DFT results

CsAgSe4 [P212121], (001) face, 13.9-Å-thick slab / MVS / calculated Eg (direct): 1.621 eV [experiment: bulk CsAgSe4 (P212121): band gap 1.63 eV (optical diffuse reflectance)]
Nb2MoRu [P4/mmm], neutral Ru vacancy defect, 32-atom host supercell, chemical potentials taken from the elemental phases / GGA-PBEsol / defect formation energy: 2.7 eV
Sr2CN2F2 [P-3m1], (11-20) face, 10.0-Å-thick slab / r²SCAN+SOC / electron affinity: 0.8 eV
MgRuGa [Amm2] / HISS / calculated band gap: 0.0 eV